Cs2CdGe4 (cesium cadmium germanide) (space group Pmmn), spin-paired calculation by DFT-r2SCAN → ΔEf -0.20 eV atom⁻¹
Cu4CrSe5 (copper chromium selenide) (space group R-3m) by r²SCAN+rVV10 → ΔEf -0.33 eV atom⁻¹
CaFeScO4 (space group P4122) by r²SCAN+U → ΔEf -2.88 eV atom⁻¹
ScCo2Sn intermetallic (space group Fm-3m) by DFT-r2SCAN → ΔEf -0.36 eV atom⁻¹
Sc16IrZnGa6Al8 (space group Fm-3m) by DFT-r2SCAN → ΔEf -0.56 eV atom⁻¹
Fe2ScSbS5 (space group C2/m) by r²SCAN+rVV10 → ΔEf -0.88 eV atom⁻¹
Zr2VSi (zirconium vanadium silicide) (space group P4/nmm) by DFT-r2SCAN → ΔEf -0.57 eV atom⁻¹
FeReF7 (iron rhenium fluoride) (space group C2/m) by r²SCAN+U+rVV10 → ΔEf -2.39 eV atom⁻¹
La2MgPtSe5 (lanthanum magnesium platinum selenide) (space group Cc) by r²SCAN+rVV10 → ΔEf -1.67 eV atom⁻¹
Sn2GeO6 (space group Pnma) by r²SCAN+rVV10 → ΔEf -1.75 eV atom⁻¹
Nb3Si (niobium silicide) (space group Cmcm), spin-paired calculation by DFT-r2SCAN → ΔEf -0.45 eV atom⁻¹
SrIn2 (space group P63/mmc) by DFT-r2SCAN → ΔEf -0.62 eV atom⁻¹
Nb2MoO6 (space group P21/m) by DFT-HSE06 → ΔEf -2.41 eV atom⁻¹
RbLiCl2 (space group C2/c) by PBE0 → ΔEf -2.02 eV atom⁻¹
GeTeS (space group I4/mmm) by r²SCAN+rVV10 → ΔEf -0.02 eV atom⁻¹
Cr14Ni3Al4B14 (chromium nickel aluminum boride) (space group Cmmm) by DFT-r2SCAN → ΔEf -0.46 eV atom⁻¹
LaGaO2 (lanthanum gallium oxide) (space group Pnma) by DFT-r2SCAN → ΔEf -2.66 eV atom⁻¹
BaLa5Ga3 intermetallic (space group P21/c) by DFT-r2SCAN → ΔEf -0.46 eV atom⁻¹
BeTiN2 (beryllium titanium nitride) (space group P-4m2) by r²SCAN+rVV10 → ΔEf -1.39 eV atom⁻¹
MoSi2O7 (space group C2) by DFT-r2SCAN → ΔEf -2.58 eV atom⁻¹
BaCr2SnS5 (space group P-1) by DFT-r2SCAN → ΔEf -1.24 eV atom⁻¹
AuSb4P5 (space group P2/m) by r²SCAN+rVV10 → ΔEf 0.12 eV atom⁻¹
Ca2RhO5 (space group Pnma) by DFT-r2SCAN → ΔEf -1.90 eV atom⁻¹
Al2BiSb (aluminum bismuth antimonide) (space group R-3m) by r²SCAN+rVV10 → ΔEf -0.01 eV atom⁻¹
Ti4Mn2C (space group Fd-3m) by DFT-r2SCAN → ΔEf -0.34 eV atom⁻¹
CoZn2Si (cobalt zinc silicide) (space group P4/nmm) by DFT-r2SCAN → ΔEf -0.07 eV atom⁻¹
Mg6FeRu3 intermetallic (space group R32) by DFT-r2SCAN → ΔEf -0.05 eV atom⁻¹
Ta2SiO7 (space group P-1) by r²SCAN+rVV10 → ΔEf -3.09 eV atom⁻¹
Nb3C (niobium carbide) (space group C2/m) by DFT-r2SCAN → ΔEf -0.41 eV atom⁻¹
Ga7Al4As11 (gallium aluminum arsenide) (space group Imm2) by DFT-r2SCAN → ΔEf -0.51 eV atom⁻¹
CaZrO3 (calcium zirconium oxide) (space group Cmcm) by DFT-r2SCAN → ΔEf -3.54 eV atom⁻¹ [expt.: CaZrO3 (Pnma): formation enthalpy -1767 kJ/mol, or -3.662 eV/atom (298 K, Kubaschewski's thermochemical tables)]
Ni3TiTe5 (nickel titanium telluride) (space group P63/mmc) by r²SCAN+rVV10 → ΔEf -0.15 eV atom⁻¹